First-principles data

TiTaWVC₂ (Pm, #6), uniaxial [100] strain of +2.25%; r2SCAN; unit-cell edge length a: 5.324 Å; b-axis length: 3.011 Å; lattice constant c: 9.468 Å; ρ: 10.67 g/cm3; ⟨d_NN⟩: 2.108 Å; d_min(V–first shell): 2.067 Å
TiSSe (P3̄m1, #164); r²SCAN+SOC; electronic DOS g(E_F): 0.162 states/eV per atom
Cu₄Al₃ (C2/m, #12), (001) plane strained biaxially by +1%; EAM (force field); strain energy per atom: 1.189 meV per atom; ⟨σ_∥⟩ (tension positive): 1.470 GPa
Pb₃Ge₃WO₁₂ (R3, #146), (0001) plane strained biaxially by -1%; PBEsol; calculated band gap E_g: 3.6 eV
Co3Cu2 (P3m1), +2% biaxial strain in the (0001) plane, other dimensions held; PBE; total magnetic moment per atom: 1.0 μ_B/atom
Mg₁₄SnSb (Amm2, #38), (001) plane strained biaxially by +2.4%; PBEsol; unit-cell edge length a: 10.32 Å; b-axis length: 6.958 Å; lattice constant c: 10.40 Å; ρ: 2.582 g/cm3; ⟨d_NN⟩: 3.108 Å; d_min(Sn–first shell): 3.110 Å
Ga8P3As5 (P2); MACE-MPA-0+D3(BJ) (machine-learned potential); average volume per atom: 22 A^3/atom
In₂S₃ (R3̄m, #166), (0001) plane strained biaxially by -1.5%; LDA (remark: without LO-TO splitting); ω_max(Γ): 304 cm^-1 [measured: unstrained In2S3 (tetragonal defect spinel, I41/amd): highest zone-centre phonon = 367 cm⁻¹ (Raman scattering)]
ordered Ga₁.₅Al₀.₅O₃ (Cm, #8), P = 10 GPa; HSE06@PBE; calculated minimum direct band gap: 4.652 eV [measured: Ga1.5Al0.5O3 (alloy, monoclinic beta, C2/m): band gap = 5.15 eV (film, XPS energy loss onset)]
Mn₂NiGaN (P4/mmm, #123); BLYP (remark: doubtful); average volume per atom: 12 A^3/atom
SrEuAl₈ (Cmmm, #65), (001) plane strained biaxially by -4.5%; PBE; longest Eu–X distance (X = first-shell neighbor): 3.481 Å; out-of-plane strain normal to (001): 4.280 %
ZrSiS (P4/nmm, #129), (110) plane strained biaxially by +0.8%; r2SCAN; average volume per atom: 17 A^3/atom [measured: unstrained ZrSiS (P4/nmm): volume = 16.95 Å³/atom (diffraction)]